{"compound": "monoclinic arsenic tritelluride", "system": "chromium at the tellurium position (site 3 of 3), 1 out of 18", "method": "RS-DDH", "highest spin magnetic moment among all atomic sites [Bohr magnetons]": 3.488}
{"compound": "Mn2GeI6", "system": "nanosheet", "method": "PBEsol", "highest spin magnetic moment among all atomic sites [Bohr magnetons]": 4.478}
{"compound": "BaVF6", "space_group": "R-3", "method": "TASK", "highest spin magnetic moment among all atomic sites [Bohr magnetons]": 1.039}
{"compound": "K2BaMnV2O8", "space_group": "P-3m1", "method": "vdW-DF", "highest spin magnetic moment among all atomic sites [Bohr magnetons]": 4.436}
{"compound": "Mo2FeCsO8", "space_group": "No. 147", "method": "MS0", "remark": "not the ground state", "highest spin magnetic moment among all atomic sites [Bohr magnetons]": 4.175}
{"compound": "Cd2EuSb2", "space_group": "No. 164", "system": "(10-11)-oriented surface, 10.7 Å thin film", "method": "r²SCAN", "highest spin magnetic moment among all atomic sites [Bohr magnetons]": 6.965}
{"compound": "In2MoNaF6", "space_group": "No. 123", "method": "LDA", "highest spin magnetic moment among all atomic sites [Bohr magnetons]": 2.340}
{"compound": "RuCs4O4", "space_group": "No. 12", "system": "(010)-oriented surface, 9.9 Å thin film", "method": "r2SCAN+rVV10", "highest spin magnetic moment among all atomic sites [Bohr magnetons]": 1.126}
{"compound": "β-copper(II) orthovanadate", "method": "BLYP", "remark": "not the ground state; doubtful: the moment doesn't fit the electron count, so bands are partly filled on this k-mesh", "highest spin magnetic moment among all atomic sites [Bohr magnetons]": 0.488}
{"compound": "TmCsS2", "space_group": "No. 166", "system": "(11-20)-oriented surface, 4.0 Å thin film", "method": "PBEsol", "highest spin magnetic moment among all atomic sites [Bohr magnetons]": 1.675}
{"compound": "rhombohedral double perovskite TaBiBa2O6", "system": "germanium at the tantalum position, 1 out of 4", "method": "LDA", "highest spin magnetic moment among all atomic sites [Bohr magnetons]": 0.049}
{"compound": "MnFrSb", "space_group": "No. 129", "method": "mTASK", "highest spin magnetic moment among all atomic sites [Bohr magnetons]": 4.556}
{"compound": "barium manganese fluoride", "space_group": "No. 36", "system": "(010)-oriented surface, 15.1 Å thin film", "method": "PBEsol", "remark": "not the ground state", "highest spin magnetic moment among all atomic sites [Bohr magnetons]": 4.271}
{"compound": "Mn3NaO6", "space_group": "No. 12", "system": "(010)-oriented surface, 8.4 Å thin film", "method": "PBEsol", "highest spin magnetic moment among all atomic sites [Bohr magnetons]": 3.128}
{"compound": "Sn2FeLiO6", "space_group": "No. 146", "method": "HSE06", "highest spin magnetic moment among all atomic sites [Bohr magnetons]": 4.195}
{"compound": "CrSr2BaF8", "space_group": "No. 2", "method": "PBEsol+SOC", "highest spin magnetic moment among all atomic sites [Bohr magnetons]": 3.637, "maximum absolute local orbital moment [Bohr magnetons]": 0.022}
{"compound": "LiMnO2", "space_group": "Fddd", "lab value": "LiMnO2 (Pmmn): ordered moment 3.69 μB (for Mn, at 11 K, by neutron diffraction, on a powder)", "method": "PBEsol+U", "highest spin magnetic moment among all atomic sites [Bohr magnetons]": 3.769}
{"compound": "TiYSi2O7", "space_group": "No. 5", "method": "PBEsol+U", "highest spin magnetic moment among all atomic sites [Bohr magnetons]": 0.913}
{"compound": "MnMg3O4", "space_group": "No. 47", "method": "r²SCAN", "highest spin magnetic moment among all atomic sites [Bohr magnetons]": 4.452}
{"compound": "KH3Cu2P2O8F2", "space_group": "No. 12", "method": "MS-B86bl", "highest spin magnetic moment among all atomic sites [Bohr magnetons]": 0.727}
{"compound": "ReTl2Cl6", "space_group": "No. 225", "method": "LDA", "remark": "not the ground state", "highest spin magnetic moment among all atomic sites [Bohr magnetons]": 2.131}
{"compound": "VZn2O4", "space_group": "No. 74", "method": "r2SCAN+D3(BJ)", "highest spin magnetic moment among all atomic sites [Bohr magnetons]": 0.874}
{"compound": "LuGdO3", "space_group": "No. 62", "system": "(001)-oriented surface, 8.4 Å thin film", "method": "HSE06", "highest spin magnetic moment among all atomic sites [Bohr magnetons]": 6.949}
{"compound": "NiF3", "system": "(11-20) film, about 10 Å thick, with Cl for the outermost F", "method": "r²SCAN", "highest spin magnetic moment among all atomic sites [Bohr magnetons]": 1.687}
{"compound": "calcium orthostannate", "space_group": "No. 55", "system": "niobium at the tin position, 1 out of 4", "method": "PBEsol", "remark": "doubtful: differences from other cells or methods may come from unequal k-meshes, smearings or other settings", "highest spin magnetic moment among all atomic sites [Bohr magnetons]": 0.181}
{"compound": "LiNbO3-type ULiO3", "system": "(11-20)-oriented surface, 5.4 Å thin film", "method": "HSE06", "highest spin magnetic moment among all atomic sites [Bohr magnetons]": 0.799}
{"compound": "L12 Pt3Cr", "system": "gallium at the chromium position, 1 out of 8", "method": "HSEsol", "highest spin magnetic moment among all atomic sites [Bohr magnetons]": 3.347}
{"compound": "GaFeCsF6", "space_group": "No. 149", "system": "(11-20)-oriented surface, 5.4 Å thin film", "method": "PBEsol", "remark": "doubtful: the result may have an error that comes from the set-up or the analysis", "highest spin magnetic moment among all atomic sites [Bohr magnetons]": 3.292}
{"compound": "PtIrBaO6", "space_group": "No. 149", "method": "BLYP", "remark": "doubtful: the moment doesn't fit the electron count, so bands are partly filled on this k-mesh", "highest spin magnetic moment among all atomic sites [Bohr magnetons]": 1.170}
{"compound": "Zn2CuP2O8", "space_group": "No. 2", "method": "LDA+U", "highest spin magnetic moment among all atomic sites [Bohr magnetons]": 0.687}
{"compound": "MnZnCr4S8", "space_group": "I-4m2", "method": "PBEsol+U", "highest spin magnetic moment among all atomic sites [Bohr magnetons]": 4.457}
{"compound": "LaOH", "space_group": "F-43m", "system": "F substituting for O, 1 in 8", "method": "mBJ", "highest spin magnetic moment among all atomic sites [Bohr magnetons]": 0.011}